DFT results

When Fe5Co3B4 (Cm) (-2.4% biaxial strain in the (010) plane) is calculated with LDA (remark: doubtful), the average DOS within approximately ±0.4 eV of the Fermi level is 1.018 states/eV per atom. We ran PBE on orthorhombic W5V2N7 (Amm2) (shear strain of +3% between the [010] and [001] directions) and found that its average DOS within approximately ±0.4 eV of the Fermi level is 0.504 states/eV per atom, its strain energy per atom is 6.475 meV atom⁻¹ and its shear stress σs is 6.969 GPa. We ran AM05 on orthorhombic Al6Mn (Cmcm) and found that its average DOS within approximately ±0.4 eV of the Fermi level is 0.342 states/eV per atom. We ran PW91 on monoclinic VTi2CN2 (C2/m) ((100) in-plane biaxial strain of -1.5%) and found that its average DOS within approximately ±0.4 eV of the Fermi level is 0.428 states/eV per atom. When orthorhombic TiW2NbO8 (Cmmm) is calculated with PBE, the average DOS within approximately ±0.4 eV of the Fermi level is 0.422 states/eV per atom. When Ce (Fm-3m) (started as C2/m) is calculated with SCAN, the average DOS within approximately ±0.4 eV of the Fermi level is 1.944 states/eV per atom. We ran PBE+D3 on monoclinic Sn2Cu5Ag4Sb (Cm) ((001) in-plane biaxial strain of -4.5%) and found that its average DOS within approximately ±0.4 eV of the Fermi level is 0.291 states/eV per atom. When tetragonal palladium(II) selenide (PdSe) (P42/m) (under uniaxial strain of +2% in the [100] direction, other dimensions fixed) is calculated with PBEsol, the average DOS within approximately ±0.4 eV of the Fermi level is 0.232 states/eV per atom, the strain energy per atom is 3.325 meV atom⁻¹ and the σ (uniaxial, tension positive) is 2.763 GPa. When NbSiO4 (P2) is calculated with revTPSS, the average DOS within approximately ±0.4 eV of the Fermi level is 0.323 states/eV per atom. We ran PBE on tetragonal Ta3SbSe10 (P4mm) and found that its average DOS within approximately ±0.4 eV of the Fermi level is 0.408 states/eV per atom. We ran PBE on WTi2VO8 (C2/m) and found that its average DOS within approximately ±0.4 eV of the Fermi level is 0.464 states/eV per atom, its degree of spin polarisation around EF is 50.75 % and its maximum site-projected spin moment is 1.764 μB. When monoclinic NbHfN2 (C2/m) is calculated with AM05, the average DOS within approximately ±0.4 eV of the Fermi level is 0.333 states/eV per atom. We ran WC on HfMoCo2Si2 (Pmc21) (-0.75% biaxial strain in the (001) plane) and found that its average DOS within approximately ±0.4 eV of the Fermi level is 0.573 states/eV per atom. When Ga2SbB3N6 (P3m1) is calculated with PBE, the average DOS within approximately ±0.4 eV of the Fermi level is 0.140 states/eV per atom. When hexagonal Y166 (YMn6Sn6) (P6/mmm) is calculated with PBE, the average DOS within approximately ±0.4 eV of the Fermi level is 0.588 states/eV per atom, the degree of spin polarisation around EF is -17.28 % and the maximum site-projected spin moment is 2.353 μB. As measured, YMn6Sn6 (P6/mmm) has an ordered moment of 2.15 μB (for Mn, roughly, at 2 K, by neutron diffraction). We ran LDA on trigonal MoNbS3Se (P3m1) (at p = 3 GPa) and found that its average DOS within approximately ±0.4 eV of the Fermi level is 0.362 states/eV per atom. When PdNi6Cu2Sn3 (P-3m1) (at 6 GPa) is calculated with PBEsol, the average DOS within approximately ±0.4 eV of the Fermi level is 0.539 states/eV per atom. When orthorhombic MnSrCO2 (Pmmm) is calculated with PBE, the average DOS within approximately ±0.4 eV of the Fermi level is 0.328 states/eV per atom and the maximum site-projected spin moment is 1.758 μB. We ran r²SCAN on orthorhombic Ti2ZrHfGe4Si4 (C222) (+1.5% uniaxial strain parallel to [010]) and found that its average DOS within approximately ±0.4 eV of the Fermi level is 0.342 states/eV per atom, its strain energy per atom is 3.393 meV atom⁻¹ and its σ (uniaxial, tension positive) is 4.854 GPa. When Mo3ReS4Te4 (Pm) (at 0.5 GPa) is calculated with PBEsol, the average DOS within approximately ±0.4 eV of the Fermi level is 0.351 states/eV per atom. We ran LAK on CoPt7Si8 (Pm) and found that its average DOS within approximately ±0.4 eV of the Fermi level is 0.241 states/eV per atom. We ran PBEsol on hexagonal In3CoLu2 (P63/mmc) (under uniaxial strain of +2.4% in the [0001] direction, other dimensions fixed) and found that its average DOS within approximately ±0.4 eV of the Fermi level is 0.704 states/eV per atom, its degree of spin polarisation around EF is 0.94 %, its maximum site-projected spin moment is 0.299 μB, its strain energy per atom is 6.102 meV atom⁻¹ and its σ (uniaxial, tension positive) is 3.949 GPa. When orthorhombic Pd3Mo2 (Cmcm) is calculated with PW91 (remark: doubtful: the average over energy may be far from the value at the Fermi level itself, and can even change the other way), the average DOS within approximately ±0.4 eV of the Fermi level is 0.829 states/eV per atom. When rhombohedral RuIr (R-3m) is calculated with PBE, the average DOS within approximately ±0.4 eV of the Fermi level is 0.914 states/eV per atom. When monoclinic W3NbO8 (P2/m) is calculated with PBEsol, the average DOS within approximately ±0.4 eV of the Fermi level is 0.363 states/eV per atom. We ran PBEsol on Cd2VO4 (Fmmm) (on the lattice of Cd2MnO4) (remark: doubtful) and found that its average DOS within approximately ±0.4 eV of the Fermi level is 0.394 states/eV per atom. We ran PBE on tetragonal WCuBa2O6 (P4/mmm) (P4/mmm configuration, 33% heteroatomic pairs) and found that its average DOS within approximately ±0.4 eV of the Fermi level is 0.137 states/eV per atom. We ran PBE+D3(BJ) on trigonal Al3B5N8 (P3m1) (at p = 1 GPa) and found that its average DOS within approximately ±0.4 eV of the Fermi level is 0.176 states/eV per atom. When hexagonal Ga4Ti5 (P63/mcm) ((0001) in-plane biaxial strain of -2.4%) is calculated with PBEsol, the average DOS within approximately ±0.4 eV of the Fermi level is 1.025 states/eV per atom, the strain energy per atom is 17.10 meV atom⁻¹ and the average in-plane normal stress (+ tensile, − compressive) is -7.775 GPa. We ran LDA on C14 YOs2 (P63/mmc) and found that its average DOS within approximately ±0.4 eV of the Fermi level is 0.913 states/eV per atom. When Nb2Mo2Ge3Si5 (Amm2) is calculated with PBE, the average DOS within approximately ±0.4 eV of the Fermi level is 0.306 states/eV per atom. We ran PBE on rhombohedral CoMo (R-3m) (under biaxial strain of +1.5% in the (0001) plane, other dimensions fixed) and found that its average DOS within approximately ±0.4 eV of the Fermi level is 1.171 states/eV per atom, its maximum site-projected spin moment is 1.043 μB, its strain energy per atom is 10.42 meV atom⁻¹ and its average in-plane normal stress (+ tensile, − compressive) is 7.829 GPa.